Sr2PbO4-type cadmium orthostannate
functional: SevenNet-0 (machine-learned potential)
mean atomic volume: 13.3 Å3/atom
experiment: volume = 12.51 Å³/atom (diffraction)